{"compound": "YSc2Cu", "space_group": "No. 63", "method": "PET-OMAD-S (machine-learned potential)", "ΔEf [eV atom⁻¹]": -0.1}
{"compound": "UAsTe", "space_group": "P4/nmm", "system": "(100) surface, 4.1 Å film", "method": "LDA", "surface energy σ [J m-2]": 0.9}
{"compound": "benitoite-type BaSi4O9", "system": "substitutional rhodium on the silicon site (4-fold site), 1 in 8", "method": "HSE06", "energy of substitution [eV]": 8.4}
{"compound": "TiMnRhCo", "space_group": "No. 216", "method": "MACE-MPA-0 (machine-learned potential)", "mean atomic volume [Å³ per atom]": 14}
{"compound": "Rb3AuI2", "space_group": "No. 139", "method": "PBEsol", "bulk elastic modulus [GPa]": 11}
{"compound": "SrSnS2 (010) surface", "space_group": "No. 8", "system": "5.9 Å film", "method": "optB86b-vdW", "calculated band gap Eg [eV]": 1.8}
{"compound": "TiNb3Ga2", "system": "slab model of the (010) surface, about 13 Å thick (on the ordered crystal's own axes)", "method": "HSE06", "electron work function [eV]": 4.3}
{"compound": "Ir5RhAl6", "space_group": "No. 65", "system": "neutral interstitial nitrogen atom, 36-atom cell", "method": "MS-B86bl", "DOS near EF (about ±0.4 eV) [states/eV per atom]": 0.260}
{"compound": "12H-CdI2", "space_group": "No. 164", "system": "ultrathin sheet, 1 layer", "method": "r2SCAN+D4", "E_vac − E_VBM [eV]": 6.7}
{"compound": "YCuS2", "space_group": "No. 156", "measured": "YCuS2 (Pnma): volume = 21.06 Å³/atom (diffraction)", "method": "PBEsol", "mean atomic volume [Å³ per atom]": 20}
{"compound": "Sc6Sb5Te", "space_group": "No. 12", "method": "PBEsol", "mean atomic volume [Å³ per atom]": 24}
{"compound": "SrCaAuZn3", "space_group": "No. 8", "method": "PBEsol", "remark": "doubtful: the cell and its end members may not have kept one structure", "alloy formation enthalpy from the Cm parent compounds Ca2AuZn3 and Sr2AuZn3 [meV per atom]": 5.676}
{"compound": "PtCu4 (001) surface", "space_group": "No. 87", "system": "5.5 Å film", "method": "r2SCAN+SOC", "DOS near EF (about ±0.2 eV) [states/eV per atom]": 0.364}
{"compound": "LaSe2", "space_group": "No. 14", "method": "revTPSS", "remark": "doubtful: it includes the strain energy of another functional's geometry", "ΔEf [eV atom⁻¹]": -1.9}
{"compound": "Ag2Cu5", "space_group": "No. 166", "method": "r2SCAN+D3(BJ)-ATM", "ΔEf [eV atom⁻¹]": 0.1}
{"compound": "C15 TiCo2", "space_group": "No. 227", "system": "substitutional scandium on the cobalt site, 1 in 16", "method": "LDA", "remark": "doubtful: it includes the strain energy of another functional's geometry", "energy of substitution [eV]": 1.4}